{"formula": "Cr2SbBr2I", "sg": "Pmm2, No. 25", "case": "sheet, 1L", "xc": "rev-vdW-DF2", "spin polarization ratio near the Fermi energy [%]": 85.08, "highest spin magnetic moment among all atomic sites [μ_B]": 3.397}
{"formula": "cadmium manganese telluride Cd2Mn3Te5", "sg": "R3m, No. 160", "case": "(11-20) face, 6.8 Å thick", "xc": "PBE", "remark": "not the ground state; doubtful: it includes the strain energy of another functional's geometry", "surface formation energy [J m⁻²]": 0.33}
{"formula": "lithium niobite (LiNbO2)", "case": "(11-20) face, 5.7 Å thick", "xc": "LDA", "surface formation energy [J m⁻²]": 2.64}
{"formula": "2H-aluminum nitride", "case": "Li_i⁰ center, Al-rich case, periodic cell with 36 atoms", "xc": "SevenNet-l3i5+D3(BJ) (machine-learned potential)", "formation energy E_f [eV]": 1.84}
{"formula": "iron", "sg": "Fm-3m, No. 225", "experiment": "a = 3.59 Å (fcc, metastable fcc phase); Fe (Im-3m): density = 7.86 g/cm³ (pure)", "xc": "PBEsol", "remark": "doubtful", "unit-cell edge length a [angstrom]": 3.403, "calculated density [g cm⁻³]": 9.410, "mean nearest-neighbor separation [angstrom]": 2.406, "average distance from Fe to its 12 nearest neighbors [angstrom]": 2.406}
{"formula": "Ge3STe2", "sg": "Cm, No. 8", "xc": "PBEsol", "atomic volume [Å³ per atom]": 23.7}
{"formula": "hafnium manganese iron silicide HfMn3Fe3Si6", "sg": "P2, No. 3", "xc": "PBEsol", "remark": "not the ground state", "atomic volume [Å³ per atom]": 12.1}
{"formula": "Cd4SeS3", "sg": "P-43m", "xc": "PBEsol", "calculated density [g cm⁻³]": 5.059, "mean nearest-neighbor separation [angstrom]": 2.544, "unit-cell edge length a [angstrom]": 5.897, "average distance from Se to its 4 nearest neighbors [angstrom]": 2.615, "average distance from S to its 4 nearest neighbors [angstrom]": 2.534}
{"formula": "intermetallic Mg5In2", "sg": "C2/m, No. 12", "xc": "LDA", "density of states within about 0.4 eV of the Fermi energy [states/eV per atom]": 0.374}
{"formula": "Ga3PAs2", "sg": "P3m1, No. 156", "case": "P_Ga⁰ center (site 3 of 6), supercell of 36 atoms", "xc": "PBEsol", "theoretical E_LUMO − E_HOMO [eV]": 0.000}
{"formula": "dirhodium phosphide", "sg": "Fm-3m, No. 225", "case": "(111) face, 19.0 Å thick", "xc": "r2SCAN", "density of states within about 0.2 eV of the Fermi energy [states/eV per atom]": 0.320}
{"formula": "intermetallic TiCu", "sg": "Pnma, No. 62", "case": "(100) face, 7.8 Å thick", "xc": "r2SCAN", "theoretical band-gap energy [eV]": 0.00}
{"formula": "ordered CdCl1.5Br0.5", "sg": "P3m1, No. 156", "case": "Se_Br center, 1/4 substitution", "xc": "r²SCANh+D4", "remark": "doubtful", "total spin magnetic moment of the cell [μ_B]": 1, "highest spin magnetic moment among all atomic sites [μ_B]": 0.495}
{"formula": "indium arsenide", "sg": "Pa-3, No. 205", "experiment": "InAs (F-43m): volume = 27.79 Å³/atom (diffraction)", "xc": "MACE-MPA-0 (machine-learned potential)", "atomic volume [Å³ per atom]": 27.2}
{"formula": "ordered In0.5Ga0.5N", "sg": "R3m, No. 160", "case": "C_N center (next to 1 Ga and 3 In), 1/14 substitution", "xc": "PBE", "unit-cell edge length a [angstrom]": 3.388, "lattice parameter c [angstrom]": 16.82, "average of the 4 shortest interatomic distances from the doping site [angstrom]": 2.096, "volumetric strain based on volume per atom [%]": 0.621}
{"formula": "CoCu", "sg": "P-6m2", "xc": "PBEsol", "unit-cell edge length a [angstrom]": 2.453, "lattice parameter c [angstrom]": 4.169, "calculated density [g cm⁻³]": 9.361, "mean nearest-neighbor separation [angstrom]": 2.453, "minimum interatomic distance [angstrom]": 2.453}